First-principles data

[r²SCAN+U] Ca12BiFe4Al3Zr8Si4O48 in #5: ρ_calc = 4.29 g/cm³, ΔE vs. competing phases = 17 meV atom⁻¹
[the study of doping limits (r²SCAN, against HSE06's band edges)] HfZrO4 in P21/c: n-type pinning energy below the CBM = 0.15 eV, p-type doping limit above the VBM = 1.05 eV
[a search for surface states (r²SCAN+rVV10)] TlSbTe2 (thallium antimony ditelluride) in #166 (remark: may differ on a face or cut of like energy): theoretical extent of unoccupied surface states into the band gap = 0.00 eV, theoretical intrusion of filled surface bands into the bulk gap = 0.00 eV, theoretical energy range of the band gap covered by surface states = 0.00 eV
[PBEsol] Rb3PdNb4(PO4)8 in #1: mean atomic volume = 16.0 Å³ per atom
[r²SCAN+rVV10] MgSi2B2O8 in #2, (10-1) slab: γ_surf = 0.50 J/m2
[HSE06] Cu8GeSe6 in #31: theoretical band gap = 1.08 eV
[r²SCAN+rVV10] Cs2CdS2 in Ibam: net spin moment = 0.00 μB/atom
[r²SCAN] Zr4CN3 in #166, Mo as a dilute alloying solute: solution energy of Mo = 0.52 eV, molybdenum solution energy E_sol at saturation = 0.84 eV, relaxation volume of the Mo solute = -4.5 Å3
[r²SCAN] C15b GdMgNi4, (331) slab: γ_surf = 1.82 J/m2
[r²SCAN] TiTa2C2 in #15, carbon interstitial: C binding energy (one added atom) = 2.06 eV, change in cell volume induced by one extra carbon atom = 1.9 Å3, change in total magnetic moment of the cell on adding one C atom = 0.00 μ_B
[r²SCAN] LiGdMo2O8 in P2/c, (100) surface (remark: perhaps lowered by a distortion): γ_surf = 0.53 J/m2
[r²SCAN] SrMg2N2 in #164, neutral magnesium-site vacancy: total magnetic moment change ΔM upon vacancy formation = 1.96 μ_B
[r²SCAN] Y2W3Si4 in #62: crystal elongation from the Wulff construction = 1.11, Wulff shape flatness = 1.009, largest {hkl} Wulff area fraction = 21 %, mean specific surface energy of the Wulff polyhedron = 1.81 J/m2, 5 nm particle formation energy = -0.305 eV/atom, sphericity of the equilibrium crystal shape = 0.95
[HSE06] Ca2BiScO6 in P21/c: theoretical minimum direct energy gap = 4.10 eV, theoretical band gap in the presence of spin-orbit coupling = 3.95 eV, ρ_calc = 5.59 g/cm³, ΔE vs. competing phases = -20 meV atom⁻¹
[r²SCAN] magnesium scandium sulfide thiospinel: mean atomic volume = 21.6 Å³ per atom; vs observed: volume 21.43 Å³/atom (diffraction)
[r²SCAN] VRh2Be in #225: ΔHf = -0.53 eV/atom
[r²SCAN+rVV10] ScTi2N2 in #71: theoretical band gap = 0.00 eV
[r²SCAN] BaLuCuS3 in #63, (011) slab: γ_surf = 0.60 J/m2
[r²SCAN] Y3C2 in #164: mean atomic volume = 21.3 Å³ per atom
[r²SCAN] ThCr2Si2-type LaCo2Si2: G = 75 GPa, Young modulus = 184 GPa
[HSE06] Bi2Ge2S5 in #164: theoretical band gap = 0.98 eV
[r²SCAN+rVV10] MgAl2Po4 in #82: ρ_calc = 6.21 g/cm³, ΔE vs. competing phases = -12 meV atom⁻¹, atomization energy per atom = 3.14 eV/atom
[RPA, on RPBE's structures] LaPd2Ge in #62, (100) slab: adsorption energy ΔE_ads of H at the random-phase approximation (RPA) level = -0.21 eV
[G₀W₀@r²SCAN] HfSiO4 (hafnium(IV) silicate) in #141: theoretical fundamental band gap from G₀W₀ = 8.28 eV; vs observed: HfSiO4 (amorphous): band gap 6.0 eV
[r²SCAN] Hf3ZrN in #8, interstitial phosphorus: P binding energy (one added atom) = 1.72 eV, change in cell volume induced by one extra phosphorus atom = 16.2 Å3, change in total magnetic moment of the cell on adding one P atom = 0.00 μ_B
[the study of doping limits (r²SCAN+rVV10, against HSE06's band edges)] RbBeBr3 in #12: n-type pinning energy below the CBM = 2.22 eV
[r²SCAN] Cd8Se7S in #216, (211) slab: γ_surf = 0.59 J/m2
[r²SCAN+U] CrVO3 in #161 (remark: the magnetic order is undecided): net spin moment = 0.00 μB/atom
[the study of a defect (r²SCAN+rVV10, against HSE06's band edges)] HgGaSbTe in R3m, interstitial Li: energy of formation of the defect with the Fermi energy at the gap centre, in the growth limit that favours it = 0.45 eV, interstitial formation energy at mid-gap (elemental reference) = -1.17 eV
[r²SCAN+rVV10] ZnSiF6 (zinc fluosilicate) in #148, neutral silicon-site vacancy, Si-rich chemical potentials: defect formation enthalpy ΔHf = 20.18 eV
[r²SCAN+rVV10] Sc3HgS in #62, (111) slab: work function Φ = 3.14 eV
[r²SCAN+rVV10] LiScSb in #129, (001) slab: γ_surf = 0.90 J/m2